First-principles data

Formula; Symmetry; Method; Volume [Å³ per atom]; experiment
NaBa17Cr12S36; C2; HSE06 hybrid DFT; 23.5; -
Sr4Ca11MgO16; I4/mmm; r2SCAN0; 14.3; -
Pb15VS48; P1; r2SCAN+rVV10; 25.9; -
MgCdZn2O4; Pmn21; HSE06 hybrid DFT; 12.9; -
Co2BeSi; P4/mmm; r2SCAN meta-GGA; 9.4; -
Pb15Zr16VO48; P1; r2SCAN meta-GGA; 14.6; -
Ta4Mo3Rh; Pmmm; r2SCAN meta-GGA; 16.4; -
MgZnGe; F-43m; r2SCAN meta-GGA; 18.5; -
B1 lanthanum phosphide; -; r2SCAN meta-GGA; 28.0; volume = 27.18 Å³/atom (diffraction)
Y3GaO; Pnma; r2SCAN meta-GGA; 21.2; -
CaLa2Zn8; Immm; r2SCAN+rVV10; 20.6; -
Ni3Sn-type Ti3In; -; r2SCAN meta-GGA; 18.0; -